Calculated properties

Compound; Space group; Case; Functional; Remark; Work function [eV]; experiment
MnPBr; Pca21; (100) surface, 5.8 Å film; GGA-PBE; not the ground state; 4.88; -
ordered PtGe0.5Si0.5; -; (010) slab, approximately 12 Å thick, indexed in the ordered unit cell, with Sn on the outermost Ge sites; GGA-PBEsol; -; 4.52; -
cubic WTl2Cl6; Fm-3m, #225; (1 1 0) facet, slab thickness = 7.1 Å; GGA-PBE; -; 4.62; -
rhombohedral CrTiC2; R-3m, #166; (11-20) facet, slab thickness = 4.4 Å; RPBE; doubtful; 3.92; -
Al; -; (110) film, about 10 Å thick, with Cu for the outermost Al; GGA-PBE; -; 4.25; -
tetragonal FeAgAs; P4/nmm, #129; (0 0 1) facet, slab thickness = 6.1 Å; GGA-PBE; doubtful; 3.53; -
B19 IrW; Pmma, #51; (1 0 0) facet, slab thickness = 8.9 Å; DFT-LDA; -; 4.88; -
tetragonal WGeSi; I4mm, #107; (1 0 0) facet, slab thickness = 6.5 Å; GGA-PBEsol; -; 4.94; -
beta-elemental mercury; -; (1 0 0) facet, slab thickness = 13.3 Å; GGA-PBEsol; -; 4.63; Hg (solid, R-3m): work function 4.43 eV (polycrystal, 173 K)
tetragonal TlNi2S2; I4/mmm, #139; (1 0 1) facet, slab thickness = 10.7 Å; GGA-PBEsol; -; 4.87; -
orthorhombic iridium monosilicide; -; (1 0 0) facet, slab thickness = 11.1 Å; GGA-PBEsol; -; 5.03; IrSi (Pnma): work function 5.08 eV (photoemission in UHV)
Ni2Mn; -; (110) slab, ≈8 Å thick, Ni → Li substitution at the outermost Ni sites; GGA-PBEsol; -; 3.55; -
orthorhombic NiYSi3; Cmmm, #65; (1 0 0) facet, slab thickness = 3.9 Å; GGA-PBEsol; -; 4.40; -
tetragonal NbTi2N3; I4/mmm, #139; (0 0 1) facet, slab thickness = 19.2 Å; r2SCAN meta-GGA; -; 3.09; -
tantalum monocarbide; -; (110) slab, ≈8 Å thick, Ta → Zr substitution at the outermost Ta sites; GGA-PBEsol; -; 2.86; -
hexagonal Ag3Ca3P2As; P-62m, #189; (10-10) facet, slab thickness = 6.0 Å; DFT-LDA; -; 3.04; -